When Fe3Ge (P63/mmc) is measured, the volume is 12.21 Å³/atom (diffraction). At the r2SCAN level, the iron germanide Fe3Ge (space group Pm-3n, cubic) shows a volume per atom of 12.4 Å^3/atom.
According to r2SCAN, WPd4 (space group I4/m) has a volume per atom of 14.9 Å^3/atom.
According to rev-vdW-DF2, the tin zinc telluride SnZnTe2 (space group P63mc, hexagonal) has a volume per atom of 33.6 Å^3/atom.
According to LDA, CuIrAl4 (space group Pmmn) (2 + 2 superlattice) has a volume per atom of 16.1 Å^3/atom.
According to MACE-MPA-0 (machine-learned potential), Ti2C (space group P-3m1) has a volume per atom of 13.3 Å^3/atom.
At the BEEF-vdW level, CoSeS (space group Pmn21, orthorhombic) shows a volume per atom of 16.2 Å^3/atom.
At the r2SCAN level, intermetallic VIr2 (space group C2/m, monoclinic) shows a volume per atom of 13.8 Å^3/atom.
At the PBEsol level, intermetallic TaNbAu6Zn4 (space group P4/mmm, tetragonal) ((2,2) superlattice) shows a volume per atom of 15.9 Å^3/atom.